pyrite-type ZnSe₂
functional: PET-OMat-S (machine-learned potential)
volume per atom: 22 A^3/atom

rhombohedral RuBiO₃ (space group #161)
functional: PBE
volume per atom: 12 A^3/atom

Cs2LiVO4 (space group Cmc21)
functional: PET-OMAD-S+D3(BJ) (machine-learned potential)
volume per atom: 18 A^3/atom
observed: volume 19.02 Å³/atom (diffraction)

orthorhombic BiSnInNi₆Sb (space group #25)
functional: SevenNet-l3i5 (machine-learned potential)
volume per atom: 16 A^3/atom